Within PET-MAD-S 1.6 (machine-learned potential), vanadium aluminum carbide MAX phase (P6₃/mmc) (uniaxially strained by -2% along [11-20]) (remark: without LO-TO splitting) is found to have a highest zone-center phonon of 718 cm⁻¹.
Within GGA-PBEsol, TiNb₂CN₂ (P3m1) (remark: without LO-TO splitting) is found to have a highest zone-center phonon of 666 cm⁻¹.
Hf₄Fe (I4/m) (pressurized to 6 GPa) was studied in MACE-MPA-0 (machine-learned potential) (remark: without LO-TO splitting), where its highest zone-center phonon equals 160 cm⁻¹.
Within GGA-PBEsol, RbKTl₂Ag₄Te₄ (C2/m) (remark: without LO-TO splitting) is found to have a highest zone-center phonon of 155 cm⁻¹.
WFe₂Ni (P4/mmm) (pressurized to 5 GPa) was studied in PET-OMat-S (machine-learned potential) (remark: without LO-TO splitting), where its highest zone-center phonon equals 284 cm⁻¹.
Within MACE-MPA-0 (machine-learned potential), GdGaO3 (R-3c) (remark: without LO-TO splitting) is found to have a highest zone-center phonon of 684 cm⁻¹.
ZrNi₆Al (P4/mmm) was studied in EAM (force field) (remark: without LO-TO splitting), where its highest zone-center phonon equals 325 cm⁻¹.
Pb₆SSe₅ (C2/m) (+1% biaxial strain in (100), no Poisson relaxation) was studied in GFN1-xTB (tight binding) (remark: without LO-TO splitting), where its highest zone-center phonon equals 227 cm⁻¹.
Within HSE, Zr₂Co (I4/mcm) (remark: without LO-TO splitting) is found to have a highest zone-center phonon of 212 cm⁻¹.
Within GGA-PBEsol, Ag₇Si (Fm-3m) (remark: without LO-TO splitting) is found to have a highest zone-center phonon of 193 cm⁻¹.
ordered Sc₀.₅Ga₀.₅N (P3m1) (uniaxial [1-100] strain of -4.5%, laterally clamped) was studied in r²SCAN (remark: without LO-TO splitting), where its highest zone-center phonon equals 671 cm⁻¹.
Within MACE-MPA-0 (machine-learned potential), TaAlB₄ (P6/mmm) (remark: without LO-TO splitting) is found to have a highest zone-center phonon of 816 cm⁻¹.
Within HSE, Zr3SiS (Cmcm) (remark: without LO-TO splitting) is found to have a highest zone-center phonon of 481 cm⁻¹.
Experiment gives NiWO4 (P2/c) a highest zone-centre phonon of 890 cm⁻¹ (wolframite, monoclinic P2/c, powder, Raman spectroscopy). wolframite nickel tungstate was studied in SevenNet-0 (machine-learned potential) (remark: not the ground state; without LO-TO splitting), where its highest zone-center phonon equals 823 cm⁻¹.
Within r2SCAN+rVV10, hexagonal GST-147 (P-3m1) (uniaxial [1-100] strain of +2.4%, laterally clamped) (remark: without LO-TO splitting) is found to have a highest zone-center phonon of 170 cm⁻¹.
Ca₃Zn (P-6m2) was studied in GGA-PBEsol (remark: without LO-TO splitting), where its highest zone-center phonon equals 168 cm⁻¹.
Within GGA-PBEsol, SrLaPS (R3m) (remark: without LO-TO splitting) is found to have a highest zone-center phonon of 263 cm⁻¹.
Within PBE0, CsRb₂AuF₄ (Imm2) (remark: without LO-TO splitting) is found to have a highest zone-center phonon of 324 cm⁻¹.
Cs2AuCl (Cmcm) was studied in r²SCAN (remark: without LO-TO splitting), where its highest zone-center phonon equals 131 cm⁻¹.
Within r²SCAN, Ta₂Ni₄Al₃Ga₃ (I4/mmm) (in the V₂Ni₄Al₃Ga₃ lattice) (remark: without LO-TO splitting) is found to have a highest zone-center phonon of 365 cm⁻¹.
Within PET-OMAD-S (machine-learned potential), BeCuAlSe3 (Cm) (remark: without LO-TO splitting) is found to have a highest zone-center phonon of 514 cm⁻¹.
YAuTe₂ (R-3m) was studied in GGA-PBEsol (remark: without LO-TO splitting), where its highest zone-center phonon equals 213 cm⁻¹.
lithium indium telluride (P-3m1) (uniaxially strained by -0.75% along [11-20]) was studied in DFT-LDA (remark: without LO-TO splitting), where its highest zone-center phonon equals 258 cm⁻¹.
Within GGA-PBEsol, CuPN2 (I-42d) (-2.4% uniaxial strain along [001]) (remark: without LO-TO splitting) is found to have a highest zone-center phonon of 991 cm⁻¹.